formula, space group, functional, mean atomic volume [Å^3/atom], lab value
Y3GeS2, Immm, DFT (r2SCAN), 23, -
trigonal Cd4MgGe2Te4Se3, "P3m1, no. 156", DFT (r2SCAN), 30, -
Tl2ZnSiTe4, I-42m, DFT (r2SCAN), 31, -
monoclinic Cu2BiO4, "C2/c, no. 15", r²SCAN+U, 12, -
orthorhombic Be2B2O5, "Imm2, no. 44", DFT (r2SCAN), 7, -
orthorhombic gallium(I) tetrachloroaluminate (GaAlCl4), "Pnna, no. 52", DFT (r2SCAN), 28, -
monoclinic Sn3ZrO8, "P2/c, no. 13", DFT (r2SCAN), 12, -
tetragonal Ga2MgSiP4, "I-42m, no. 121", r²SCAN+rVV10, 20, -
trigonal AlCd2CsTe4, "P3_121, no. 152", DFT (r2SCAN), 37, -
rhombohedral Sn19Zn4Sr3Ba, "R3m, no. 160", DFT (r2SCAN), 31, -
orthorhombic ScTe3, "Cmcm, no. 63", DFT (r2SCAN), 29, -
hexagonal Al2Be3Cu, "P6_3/mmc, no. 194", DFT (r2SCAN), 11, -
Th4TiGe4MoN14, P-4, hybrid DFT (HSE06), 14, -
WMo3S8, R3m, HSE06+D3, 17, -
hexagonal TcZrGe, "P-62m, no. 189", DFT-PBEsol, 16, -
Rh2WO6, P42/mnm, r²SCAN+U, 11, -
tetragonal CdHgTe2, "I-42d, no. 122", DFT (r2SCAN), 35, -
hexagonal Ir2SrBa2O9, "P6_3/mmc, no. 194", hybrid DFT (HSE06), 14, -
cubic gallium monochloride (GaCl), "Fm-3m, no. 225", r²SCAN+D4, 27, -
orthorhombic Pd5Si3, "Pbam, no. 55", DFT (r2SCAN), 15, -
trigonal V3C8O6, "P-31m, no. 162", DFT (r2SCAN), 10, -
monoclinic MgBi2B4O10, "P2_1/c, no. 14", hybrid DFT (HSE06), 10, -
rhombohedral LiC6, "R-3m, no. 166", DFT (r2SCAN), 8, -
KFe2As2, I4/mmm, DFT (r2SCAN), 22, -
rhombohedral Gd3NdGe4O14, "R-3m, no. 166", DFT (r2SCAN), 12, -
orthorhombic GeRe2O6, "Pbcn, no. 60", DFT (r2SCAN), 10, -
trigonal Al7Au2N7, "P3m1, no. 156", DFT (r2SCAN), 11, -
cubic Bi3Sr4I, "Im-3m, no. 229", r²SCAN+rVV10, 35, -
tetragonal InCo2Nb2Sb, "P-4m2, no. 115", r²SCAN+rVV10, 17, -
hexagonal Al5CuTb18, "P-62m, no. 189", DFT (r2SCAN), 27, -
MoOF4, I4, DFT (r2SCAN), 14, MoOF4 (P21/c): volume 15.25 Å³/atom (diffraction)
cubic Fe2YLuLi2H12, "F-43m, no. 216", DFT (r2SCAN), 8, -